Calculated properties

We ran PET-OMat-S (machine-learned potential) on tetragonal Ge2 Pb1 Si1 (P4̄m2) and found that its ΔHf is 0.22 eV/atom. We ran PW91 on Mn2RuNbO6 (R3) (remark: not the ground state; doubtful: it includes the strain energy of another functional's geometry) and found that its ΔHf is -1.65 eV/atom. We ran GW (G0W0@PBE) on HfSnO4 (Cmmm) (+3% biaxial strain in the (001) plane) and found that its computed direct band gap is 3.721 eV. We ran GGA-PBEsol on monoclinic Ba1 Hf2 O6 Pb1 (Cm) (remark: doubtful: it relaxed to a cell whose proportions differ from the given one's by over 8%) and found that its orientationally averaged effective hole mass (harmonic average) is 1.637 m0. We ran r²SCAN on hexagonal Ba2 Se3 Te3 Ti2 (P6̄m2) (using the Ba₂Zr₂Se₃Te₃ cell parameters) and found that its density of states within about 0.2 eV of the Fermi energy is 0.381 states/eV per atom. We ran GGA-PBE on trigonal Mo1 S8 Ti2 W1 (P3m1) (remark: doubtful: it includes the strain energy of another functional's geometry) and found that its ΔHf is -0.95 eV/atom. When SiC (4-layer polytype, P63mc) is measured, the density is 3.21 g/cm³ (ceramic, sintered, mixed 4H/6H, powder with 0.6 wt% O). We ran rev-vdW-DF2 on trigonal silicon carbide (P3m1) and found that its unit cell dimension a is 2.779 angstrom, its c is 19.28 angstrom, its calculated density is 3.099 g/cc, its mean NN distance is 1.806 angstrom and its shortest interatomic distance involving Si is 1.765 angstrom. When AlB2-type hafnium diboride (under uniaxial strain of -0.8% in the [0001] direction) is calculated with MACE-MPA-0 (machine-learned potential) (remark: without LO-TO splitting), the highest optical phonon frequency at Γ is 717 cm^-1. We ran GGA-PBEsol on monoclinic H1 La1 O2 (P2₁/m) and found that its orientationally averaged effective hole mass (harmonic average) is 2.914 m0. We ran GGA-PBEsol on trigonal Hg1 Mg3 S3 Se1 (P3m1) and found that its average volume per atom is 24.1 Å^3/atom. We ran MACE-MPA-0 (machine-learned potential) on cubic ordered Ta₃Ge₀.₅Si₀.₅ (Pm3̄) (remark: without LO-TO splitting) and found that its highest optical phonon frequency at Γ is 233 cm^-1. We ran PET-OMat-S+D3(BJ) (machine-learned potential) on fluorite cerium(IV) oxide (-1% biaxial strain parallel to (001)) and found that its strain-induced change in total energy is 3.292 meV per atom and its mean in-plane stress (negative in compression) is -3.969 GPa. We ran PET-OMAD-S (machine-learned potential) on ScInAlN3 (Cm) and found that its ΔHf is -1.05 eV/atom. In the lab, Ga1.5Al0.5O3 (alloy, monoclinic beta, C2/m) shows a band gap of 5.15 eV (film, XPS energy loss onset). We ran HSE06@PBE on monoclinic ordered Ga₁.₅Al₀.₅O₃ (Cm) (-2.25% biaxial strain parallel to (010)) and found that its computed direct band gap is 4.817 eV. We ran GGA-PBE on rhombohedral ordered Sn₁.₅Ge₁.₅P₄ (R3̄m) and found that its density of states within about 0.4 eV of the Fermi energy is 0.491 states/eV per atom, its GH is 10.88 GPa, its Young's modulus (Voigt–Reuss–Hill average) is 30.93 GPa, its elastic constant C11 is 85.32 GPa, its elastic constant C12 is 58.48 GPa and its elastic constant C13 is 53.79 GPa. When rhombohedral ordered ZnS₀.₅Se₀.₅ (R3̄m) is calculated with DFT-LDA, the average volume per atom is 16.6 Å^3/atom. When cubic Cd3 N1 Zn1 (Pm3̄m) is calculated with GGA-PBE, the bulk elastic modulus is 60 GPa. We ran SevenNet-0 (machine-learned potential) on Ru2Co3Ni5 (P-6m2) and found that its GH is 53.33 GPa, its Young's modulus (Voigt–Reuss–Hill average) is 148.2 GPa, its elastic constant C11 is 307.6 GPa, its elastic constant C12 is 217.3 GPa, its elastic constant C13 is 157.4 GPa and its elastic constant C33 is 337.5 GPa. When orthorhombic Ag3 Cu3 Sn2 (Pmm2) (-1.5% biaxial strain parallel to (001)) is calculated with GGA-PBE, the density of states within about 0.2 eV of the Fermi energy is 0.282 states/eV per atom. We ran GGA-PBE on tetragonal ordered Ga₀.₂Al₀.₈As (I4̄) and found that its average volume per atom is 23.6 Å^3/atom. When monoclinic Ge1 N4 Si2 (P2₁/m) (ε = +1% along [001], all other strain components zero) is calculated with HSE06@PBE, the computed direct band gap is 4.993 eV. When fluorite-type CoSi2 (Fm-3m) (+3% uniaxial strain along [111]) is calculated with GFN1-xTB (tight binding), the lowest Γ-point phonon frequency excluding acoustic modes (imaginary reported as negative) is 294.1 cm^-1. We ran GGA-PBE on WC-type molybdenum mononitride (P6̄m2) (+3% biaxial strain parallel to (0001)) and found that its lowest Γ-point phonon frequency excluding acoustic modes (imaginary reported as negative) is 421.0 cm^-1. We ran GGA-PBEsol on CsSrF3 (Pm-3m) and found that its effective mass of electrons is 0.46 m0.